Computed values

SrPd2P2 (space group I4/mmm) was studied in DFT (LDA), where its volume equals 16.8 Å³/atom. Experimentally, it has a volume of 17.48 Å³/atom (diffraction).
Within DFT-PBEsol, akimotoite (MgSiO3) (space group R-3) is found to have a volume of 8.8 Å³/atom. Experimentally, it has a volume of 8.75 Å³/atom (diffraction).
zircon-type lutetium phosphate was studied in DFT-PBEsol, where its volume equals 11.5 Å³/atom. When LuPO4 (I41/amd) is measured, the volume is 11.44 Å³/atom (298 K, diffraction).
Within PET-OMat-S (machine-learned potential), CaZn2Sb2 (space group P-3m1) is found to have a volume of 26.2 Å³/atom. When it is measured, the volume is 25.50 Å³/atom (diffraction).
Within DFT-PBEsol, lead chloride (space group Fm-3m) is found to have a volume of 27.6 Å³/atom. When PbCl2 (Pnma) is measured, the volume is 25.91 Å³/atom (diffraction).
Within rev-vdW-DF2, antifluorite lithium sulfide (space group Fm-3m) is found to have a volume of 15.4 Å³/atom. Experiment gives Li2S (Fm-3m) a volume of 15.62 Å³/atom (diffraction).
cubic gallium phosphide was studied in DFT-PBEsol, where its volume equals 20.1 Å³/atom. Experimentally, it has a volume of 20.24 Å³/atom (diffraction).
Within DFT-PBEsol, ZrC2 (space group P6/mmm) is found to have a volume of 9.4 Å³/atom.
Within DFT (r2SCAN), Ti2CN (space group P4/nmm) (superlattice with 2/2 periodicity) is found to have a volume of 9.8 Å³/atom.
K (space group Fm-3m) was studied in vdW-DF2, where its volume equals 63.5 Å³/atom. Measurements on K (Im-3m) find a volume of 71.77 Å³/atom (66 K, diffraction).
Within DFT-PBEsol, MgAu (space group P4/nmm) is found to have a volume of 18.0 Å³/atom. Measurements on MgAu (Pm-3m) find a volume of 17.48 Å³/atom (diffraction).
Within DFT-PBE, W7Nb (space group Pm-3) is found to have a volume of 16.7 Å³/atom.
Within DFT-PBEsol, Nb3Sb (space group Pm-3n) is found to have a volume of 17.9 Å³/atom. Experiment gives Nb3Sb (Pm-3n) a volume of 18.19 Å³/atom (diffraction).
Within SCAN, CdZnS2 (space group P-4m2) (-2.4% biaxial strain in the (001) plane) is found to have a volume of 21.6 Å³/atom.
T2-MgAl2C2 (uniaxial [11-20] strain of -1%) was studied in DFT-PBEsol, where its volume equals 11.3 Å³/atom. As measured, unstrained MgAl2C2 (P-3m1) has a volume of 11.49 Å³/atom (298 K, diffraction).
HfNb3C4 (space group Pm-3m) was studied in DFT-PBEsol, where its volume equals 11.3 Å³/atom.